Q: What does DFT (PBE) give for silver subfluoride (Ag2F) [P-3m1]?
A: The mean density of states in a window of roughly ±0.2 eV centred on E_F is 0.128 states/eV per atom.

Q: What does DFT (PBE) give for Ge3Si [P-4m2]?
A: The minimum optical phonon frequency ω_min at the Γ point (imaginary modes negative) is 81.24 1/cm.

Q: What does HSE06 hybrid DFT give for a two-dimensional crystal of B₂PN?
A: The ionization potential (IP) is 5.56 eV.

Task: estimate the MACE-MPA-0 (machine-learned potential) result for Ga₆PN₅ [No. 157] (+1% biaxial strain in the (0001) plane).
Answer: E_strained − E_unstrained 2.026 meV/atom and mean in-plane stress σ_∥ (positive = tensile) 2.424 GPa

Q: What does MACE-MPA-0 (machine-learned potential) give for O3-type sodium chromium disulfide [No. 166] (-2% biaxial strain in the (0001) plane)?
A: The E_strained − E_unstrained is 7.640 meV/atom and the mean in-plane stress σ_∥ (positive = tensile) is -3.390 GPa.

Q: What does PET-MAD-S 1.6 (machine-learned potential) give for B2 SiRu?
A: The polycrystalline longitudinal sound velocity is 6.795 km/s, the S-wave velocity of the polycrystalline material is 3.857 km/s and the elastic-constant Debye temperature T_D is 551.9 K.

Experiment gives unstrained HfTe5 (Cmcm) a volume of 32.95 Å³/atom (diffraction).
Q: What does SevenNet-0+D3(BJ) (machine-learned potential) give for HfTe5 [Cmcm] (+1% biaxial strain in the (010) plane)?
A: The cell volume per atom is 31.9 Å³/atom.

Task: estimate the DFT (PBEsol) result for AsInS₂Te [No. 44] (on the lattice of SbInS2Te).
Answer: theoretical minimum direct energy gap 0.302 eV

Task: estimate the PET-OMat-S (machine-learned potential) result for Y₂InN₃ [No. 139].
Answer: formation enthalpy -1.10 eV atom⁻¹

In the lab, unstrained FeCoPtNi (alloy, Fm-3m) shows a saturation moment per atom of 1.452 μB (50 K, isothermal magnetization).
Q: What does DFT (PBE) give for FeCoPtNi [No. 47] (+1.5% biaxial strain in the (001) plane)?
A: The net spin moment is 1.45 μB per atom.

Task: estimate the DFT (PBEsol) result for LiScSTe [No. 25] (-1% biaxial strain in the (001) plane).
Answer: minimum optical phonon frequency ω_min at the Γ point (imaginary modes negative) 81.30 1/cm

Experimentally, In0.5Ga0.5N (alloy, wurtzite, P63mc) has a band gap of 1.75 eV (film, 295 K, optical absorption).
Q: What does revPBE give for InGaN2 [Cm] (+5.4% shear strain between [100] and [010])?
A: The theoretical VBM–CBM gap is 0.45 eV.

Task: estimate the r2SCAN+SOC result for AgCu₂In [No. 216] (at 8 GPa).
Answer: mean density of states in a window of roughly ±0.2 eV centred on E_F 0.246 states/eV per atom and ⟨v_F⟩ 13.61 10⁵ m/s

Q: What does MACE-MPA-0 (machine-learned potential) give for LiNi₃Cu₃Ga [No. 38]?
A: The formation enthalpy is -0.12 eV atom⁻¹.

Task: estimate the DFT (PBE) result for Ru₂Co₂NiSi₁₀ [No. 160] (-1.5% uniaxial strain along [0001]).
Answer: average transverse strain 0.478 %

Q: What does DFT-LDA give for ordered Mg₀.₇₅Hg₀.₂₅O [No. 65]?
A: The effective mass of electrons is 0.21 m0.